According to r2SCAN's bands fitted to HSE06's (with spin-orbit coupling), Ge1 Sn1 Te2 in R3m (temperature: 900, bands: hse06, carriers: electrons, doping: 19) has a band gap of the bands used, in HSE06 with spin-orbit coupling of 0.40 eV.

According to r2SCAN+rVV10, Be2 La1 N2 in I4/mcm has a density of 5.21 g/cm³, an energy above competing phases of 31 meV/atom, a cohesive energy of 5.59 eV/atom and a states at Fermi level of 0.22 per eV per atom.

At the hybrid DFT (HSE06) level, Mg1 O4 Zn3 in Pmn2_1 shows a calculated least direct gap of 3.21 eV. Experimentally, Mg1 O4 Zn3 (alloy, P63mc) has a band gap of 3.83 eV (film, optical absorption).

According to G0W0@r2SCAN, Al5 Si1 Zn1 in R3m has a lifetime of electrons at 2 eV by G0W0 of 13.4 fs, an inelastic mean free path of electrons at 2 eV by G0W0 of 18.7 nm, an inelastic mean free path of electrons at 5 eV by G0W0 of 3.9 nm, a lifetime of holes at 2 eV by G0W0 of 12.6 fs and an inelastic mean free path of holes at 2 eV by G0W0 of 15.4 nm.

At the r2SCAN+rVV10 level, La3 Sb4 Te4 Y1 in Pm shows a field gradient Vzz at Sb of -45.73 10²¹ V/m², an asymmetry η of the gradient at Sb of 0.11 and a frequency of ¹²¹Sb's highest NQR line of 179.7 MHz.

According to DFT (PBEsol), a (100)-oriented surface of V-phase Sc2AlSi2 has a work function of 4.2 eV.

At the r2SCAN+DMFT at 600 K with no U on the anions level, MgV2N3 in P63/mmc (double counting: following, bands: r2scan, kelvin: 600, wavelength: 5000) shows a paramagnet's gap in DMFT's optics of 0.0 eV, a reflectance at 5000 nm by DMFT of 91 %, an absorption coefficient at 5000 nm by DMFT of 28.6 per μm, a weight of the conductivity under 0.5 eV by DMFT, as a share of the bands' of 83 %, a solar absorptance of a flat surface by DMFT of 61 % and a daylight transmittance of a metal's 10 nm film by DMFT of 32 %.

At the DFT (r2SCAN) level, Hf2 N6 Nb1 Ti3 in C2/m shows a net magnetic moment of 0.0 μB per atom.

At the DFT (r2SCAN) level, In3 Li1 Mg2 Na2 in P-4m2 shows a volume of 23 Å³ per atom.

According to r2SCAN+rVV10, Cu3 Ge4 Li8 Zn1 in P-43m has a density of 4.79 g/cm³, an energy above competing phases of 0 meV/atom, a cohesive energy of 3.04 eV/atom and a states at Fermi level of 0.24 per eV per atom.

At the r2SCANh level, F6 Li1 Nb3 O5 in C2/c (remark: without LO-TO splitting) shows a highest zone-center phonon frequency of 873 cm⁻¹.

According to DFT (r2SCAN), a (210)-oriented surface of hauerite (manganese disulfide) in Pa-3 (remark: may be polar) has a surface energy of 0.6 J/m².

According to r2SCAN+U, an upper bound, alpha-lead orthovanadate has a depth of the polar well of 11.9 meV per atom and a barrier to reversing the polarisation of 11.9 meV per atom.

According to DFT (PBEsol), B1 Ga2 La1 Ru2 in P4/mmm has a formation energy of -0.6 eV per atom.

At the DFT (r2SCAN) level, sodium erbium fluoride in P3 (temperature: 300) shows a lattice thermal conductivity along c at 300 K by the Boltzmann equation in r2SCAN of 2.61 W/(m K).

At the Boltzmann equation in r2SCAN level, Cd1 Cu1 Hg1 In1 Te4 in I-4 (temperature: 300) shows a mean lattice thermal conductivity at 300 K by the Boltzmann equation in r2SCAN of 1.86 W/(m K), a lattice thermal conductivity in its worst direction at 300 K by the Boltzmann equation in r2SCAN of 1.59 W/(m K), a ratio of the best direction's lattice thermal conductivity to the worst's at 300 K by the Boltzmann equation in r2SCAN of 1.25, a mean width of the phonons, as a share of their frequency, at 300 K by the Boltzmann equation in r2SCAN of 3.05 % and a share of the lattice thermal conductivity that is tunnelling between modes at 300 K by the Boltzmann equation in r2SCAN of 4.27 %.

At the DFT (r2SCAN) level, F3 H1 Mn2 in P4_2/m shows a bulk modulus of 78 GPa.

At the DFT (r2SCAN) level, Ag4 Zn1 in Pnma shows a shear modulus of 24 GPa and a Young's modulus of 67 GPa.

According to Meep, on r2SCAN+rVV10, 2H-molybdenum disulfide in P6_3/mmc (gap: own, wavelength: 365, period: 100, width: 30, height: 150) has a wire-grid extinction ratio at 365 nm of 30.4 dB and a wire-grid transmittance at 365 nm of 65 %.

According to r2SCAN+rVV10, LiGa2AsTe2 in Cmc21 has a bulk modulus of 41 GPa.

At the DFT (r2SCAN) level, Li1 N9 Sc5 Zr3 in Imm2 shows a density of 5.07 g/cm³, an energy above competing phases of 20 meV/atom, a cohesive energy of 6.55 eV/atom and a states at Fermi level of 0.10 per eV per atom.

According to HSE06+D3, SbAs3O6 in P21 (temperature: 300) has a lattice thermal conductivity in its best direction at 300 K by the Boltzmann equation in HSE06 of 3.22 W/(m K), a mean lattice thermal conductivity with one isotope of each element at 300 K by the Boltzmann equation in HSE06 of 1.94 W/(m K), a share of the heat-carrying phonons' scattering that is by four-phonon collisions at 300 K by the Boltzmann equation in HSE06 of 18.5 %, a free path beyond which half of the heat is carried at 300 K by the Boltzmann equation in HSE06 of 14.7 nm, a lattice thermal conductivity along a at 300 K by the Boltzmann equation in HSE06 of 1.60 W/(m K) and a lattice thermal conductivity along b at 300 K by the Boltzmann equation in HSE06 of 1.02 W/(m K).

According to r2SCAN+U, TiNbO3N in Amm2 has a formation energy of -2.6 eV per atom.

At the r2SCAN+rVV10 level, Sn2 Te3 Zr11 in F222 shows a density of 7.54 g/cm³, an energy above competing phases of 68 meV/atom, a cohesive energy of 5.58 eV/atom and a states at Fermi level of 0.87 per eV per atom.

At the DFT (r2SCAN) level, Ge2 Li2 Te3 in R-3m shows a density of 5.10 g/cm³, an energy above competing phases of 106 meV/atom and a cohesive energy of 2.98 eV/atom.

According to r2SCAN+U, Ir2 O6 W1 in P4_2/mnm has a shear modulus of 82 GPa and a Young's modulus of 223 GPa.

According to DFT (r2SCAN), K4 O1 Rb2 in I4/mmm has a width of the hyperbolic range of photon energy of 0.00 eV, a chroma C* of 24, a lightness L* of 79, a redness a* of 3, a yellowness b* of 24 and a least plasma energy over polarisations of 2.46 eV.

According to DFT (r2SCAN), Ge8 Li1 Mn9 Te18 in Cmmm has a volume of 28 Å³ per atom.

At the r2SCAN+U level, K2 Np1 O4 in I4/mmm shows a density of 5.16 g/cm³ and an energy above competing phases of -76 meV/atom.

According to r2SCAN+rVV10, the (11-2) surface of ZnAl6Si2 in C2/m has a surface energy of 1.0 J/m².

According to DFT (r2SCAN), As1 Ge1 Li1 Mg1 Mn2 in Pmma has a formation energy of -0.5 eV per atom.

According to r2SCAN, from the optical spectrum, O12 Sr4 Ta3 Ti1 in Im-3m has a plasma energy of the free electrons of 4.33 eV.